We ran r2SCAN+D3(BJ)-ATM on monoclinic Sr$_{2}$Zr$_{3}$O$_{8}$ (C2/m) (P = 4 GPa) and found that its volume is 15 Å³/atom. When tetragonal C$_{4}$H$_{8}$I$_{4}$Sn (P$\bar{4}$2$_{1}$c) (biaxially strained by +0.5% in the (110) plane) is calculated with rVV10, the volume is 18 Å³/atom. When unstrained C4H8I4Sn (P-421c) is measured, the volume is 19.25 Å³/atom (298 K, diffraction). We ran r²SCAN on tetragonal Fe$_{5}$Pt$_{4}$Ni (P4/mmm) (-0.75% axial strain in the [001] direction) and found that its volume is 13 Å³/atom. When rhombohedral RbAuF$_{6}$ (R$\bar{3}$) (biaxially strained by +1% in the (0001) plane) is calculated with HSE06, the volume is 17 Å³/atom. When tetragonal Au$_{3}$BiSe$_{4}$ (I$\bar{4}$2m) is calculated with r2SCAN+D3(BJ), the volume is 27 Å³/atom. When monoclinic ordered Zr$_{0.5}$Ti$_{0.5}$S$_{2}$ (P2/m) (biaxially strained by -1.5% in the (100) plane) is calculated with LDA, the volume is 19 Å³/atom. We ran GGA-PBEsol on V2PdHgS4 (P312) and found that its volume is 16 Å³/atom. We ran HSE06+D3 on orthorhombic AuC$_{6}$F$_{5}$ (Cmcm) and found that its volume is 14 Å³/atom. We ran GGA-PBEsol on orthorhombic ordered Hg$_{0.75}$Zn$_{0.25}$S (Amm2) and found that its volume is 24 Å³/atom. When pyrite-type SiN$_{2}$ (+1.2% axial strain in the [001] direction) is calculated with GGA-PBEsol, the volume is 7 Å³/atom. When trigonal MgCd$_{5}$S$_{3}$Te$_{3}$ (P3m1) is calculated with PET-OMAD-S (machine-learned potential), the volume is 29 Å³/atom. When tetragonal Ba$_{2}$ScBiN$_{6}$ (P4/mmm) (+1.6% axial strain in the [110] direction) is calculated with r2SCAN+SOC, the volume is 16 Å³/atom.